Crystal  Space group  Case  Functional  Result  observed
ordered Mo$_{0.75}$W$_{0.25}$S$_2$  Imm2, No. 44  +1% equibiaxial strain in (010)  optB88-vdW  calculated VBM–CBM gap 0.8 eV  -
In$_4$P$_2$NSb  Pmm2, No. 25  -  GGA-PBE  V/N 26 A^3/atom  -
Ga$_2$ScB$_3$N$_6$  P3m1, No. 156  -  HSE06 hybrid DFT  calculated VBM–CBM gap 2.6 eV  -
BeSiCO  Pm  -  HSE06@PBE  calculated VBM–CBM gap 1.1 eV  -
alpha-NaH$_2$N  -  uniaxially strained by +3% along [001]  GGA-PBEsol  length of lattice vector a 7.782 angstrom; cell length b 8.925 angstrom; cell parameter along the c axis 10.44 angstrom; D$_{calc}$ 1.429 g/cm3; average nearest-neighbor distance 1.381 angstrom; minimum distance from N to its nearest neighbors 1.035 angstrom  NaH2N (Fddd): a = 8.061, b = 8.949, c = 10.456 Å (diffraction, on the paper's own axes); unstrained NaH2N (Fddd): density = 1.39 g/cm³ (298 K)
Y2GeSiO7  Cm  -1.5% uniaxial strain along [001]  vdW-DF-cx  calculated smallest valence-to-conduction band gap at the same k-point 4.357 eV  -
sarcopside-type Ni$_3$P$_2$O$_8$  P2$_1$/c, No. 14  at 9 GPa  GGA-PBEsol  maximum atom-resolved spin moment 1.600 Bohr magnetons  -
ordered Hf$_{0.25}$Ti$_{0.75}$O$_2$  C222, No. 21  -  r2SCAN meta-GGA  E$_{form}$ -3.5 eV/atom  -